Calculated properties

The Mg_Zr defect in monoclinic O₂Zr (1 in 8) was studied in PBEsol, where its net spin magnetic moment per cell equals 2 Bohr magnetons and its maximum site-projected spin moment equals 0.452 Bohr magnetons.
Within GAM, the Nb_Si defect (next to 4 Hf and 4 Si) in HfSi₂ (space group #15) (1 in 20) (remark: doubtful: it relaxed to a cell whose proportions differ from the given one's by over 8%) is found to have a DOS near E_F (about ±0.4 eV) of 0.333 states/eV per atom.
A neutral Ga vacancy in SrCo2Ga2 (space group I4/mmm) (25-atom cell) was studied in PBEsol, where its DOS near E_F (about ±0.4 eV) equals 0.793 states/eV per atom, its degree of spin polarisation around E_F equals -17.38 %, its net spin magnetic moment per cell equals 2.178 Bohr magnetons and its maximum site-projected spin moment equals 0.829 Bohr magnetons.
Within r²SCAN+SOC, Pb substituting for Ta in Ta2NbN3 (space group P63/mmc) (1 in 16) is found to have a DOS near E_F (about ±0.4 eV) of 0.261 states/eV per atom.
The Nb_Ta defect in AlB2-type B₂Ta (1 in 8) was studied in optB88-vdW, where its DOS near E_F (about ±0.4 eV) equals 0.320 states/eV per atom.
A neutral Zr vacancy in Zr2TiIn (space group P4/mmm) (32-atom cell) was studied in PBEsol, where its DOS near E_F (about ±0.4 eV) equals 1.125 states/eV per atom.
Within LDA, the (010) surface of Sr2PdGe2 (space group C2/m) (8.8 Å film) is found to have a DOS near E_F (about ±0.2 eV) of 0.447 states/eV per atom.
Within r2SCAN, the (11-20) facet of BeHfSi (space group #194) (7.4 Å film) is found to have a surface energy σ of 2.42 J m-2.
Ca2PdAu (space group Fm-3m) was studied in BEEF-vdW, where its computed VBM–CBM gap equals 0.00 eV.
Se substituting for O (next to 1 Nb and 2 Sc) in wolframite-type ScNbO4 (space group P2/c) (1 in 16) was studied in LDA (VWN), where its computed width of the largest electronic gap close to E_F equals 2.197 eV and its computed energy gap between occupied and unoccupied states equals 2.197 eV. As measured, undoped ScNbO4 (monoclinic wolframite-type, P2/c) has a band gap of 4.8 eV (powder, UV-vis diffuse reflectance).
BaMoSbO6 (space group P312) was studied in HSE06, where its DOS near E_F (about ±0.2 eV) equals 0.239 states/eV per atom.
Within MACE-MPA-0 (machine-learned potential), the V_O× defect in zircon-type AsO₄Sc (space group #141) (36-atom cell, from the pure elements) is found to have a formation energy of 2.20 eV.
Within HSE06, the Cd_Al defect (site 1 of 3) in AgAl₅ (space group #123) (1 in 20) (remark: doubtful) is found to have a substitution energy of 0.70 eV.
The Pb_Ag defect in AgAsNi₂O₆ (space group #146) (1 in 4) was studied in AM05 (remark: doubtful: the moment doesn't fit the electron count, so bands are partly filled on this k-mesh), where its net spin magnetic moment per cell equals 8.72 Bohr magnetons and its maximum site-projected spin moment equals 1.472 Bohr magnetons.
The Ni_Al× defect (8-fold site) in AgAl₈Ni₆Pt (space group #65) (32-atom cell) was studied in GAM, where its DOS near E_F (about ±0.4 eV) equals 0.455 states/eV per atom.
Within r²SCAN+SOC, the (110) facet of AgAuHfZr (space group #99) (12.2 Å film) is found to have a surface energy σ of 1.63 J m-2.
The B_Hg defect in tiemannite (HgSe) (25% B) was studied in LDA, where its computed energy gap between occupied and unoccupied states equals 0.000 eV.
AlN₄ScSnZn (space group #6) was studied in PET-OMat-S (machine-learned potential), where its ΔE_f equals -0.73 eV per atom.
Fe₃NiPt₂ (space group #123) was studied in PBEsol, where its DOS near E_F (about ±0.2 eV) equals 0.696 states/eV per atom, its degree of spin polarisation around E_F equals -45.39 % and its maximum site-projected spin moment equals 2.854 Bohr magnetons.
S₃V (space group #2) was studied in vdW-DF2 (remark: doubtful: it includes the strain energy of another functional's geometry), where its ΔE_f equals -0.71 eV per atom.
Within vdW-DF-cx, the (001) facet of VW₂ (space group #139) (18.5 Å film) is found to have an electron work function of 4.46 eV.
PdRu₃Ti₈ (space group #123) was studied in r²SCAN+SOC, where its DOS near E_F (about ±0.4 eV) equals 0.862 states/eV per atom.
Within LDA, a two-dimensional structure of SV₂ (space group #129) (2 layers) is found to have an energy of cleavage of 0.59 J m-2.
CaCuIn (space group #189) was studied in r2SCAN, where its a-axis lattice constant equals 7.413 Å, its c-axis length equals 4.159 Å, its theoretical density equals 5.498 g/cc, its mean NN distance equals 2.879 Å and its closest atom–atom distance equals 2.782 Å.
The Oᵢ× defect in MgRh₄Sr (space group #216) (24-atom cell) was studied in mBEEF, where its DOS near E_F (about ±0.4 eV) equals 0.906 states/eV per atom.
SSn (space group #19) was studied in GW (G0W0 from r²SCAN), where its computed minimum direct energy gap equals 1.987 eV. Experiment gives SSn (orthorhombic, Pnma) a smallest direct gap of 1.3 eV (approximate).
Within PET-MAD-S 1.6 (machine-learned potential), the V_Nb× defect in Mo₂NbW (space group #123) (32-atom cell, from the pure elements) is found to have a formation energy of 4.11 eV.
Within optB88-vdW, Ge₂Pd₂Y (space group #139) is found to have a DOS near E_F (about ±0.2 eV) of 0.501 states/eV per atom.
Within r2SCAN, La₄Sr (space group #139) is found to have a ΔE_f of 0.05 eV per atom.
The Ni_Pd defect (site 1 of 2) in Hf₅Pd₃ (space group #123) (1 in 12) was studied in r2SCAN, where its DOS near E_F (about ±0.4 eV) equals 0.741 states/eV per atom.
The V_Ta× defect (next to 12 Co, 2 Nb and 2 Ta) in Co₈NbTa₃ (space group #115) (24-atom cell, from the pure elements) was studied in N12 (remark: doubtful: it includes the strain energy of another functional's geometry), where its formation energy equals 3.70 eV.
The V_In× defect (4-fold site) in Ba₂Ga₄In₃Zn (space group #115) (30-atom cell) was studied in r²SCAN+SOC, where its DOS near E_F (about ±0.4 eV) equals 0.351 states/eV per atom.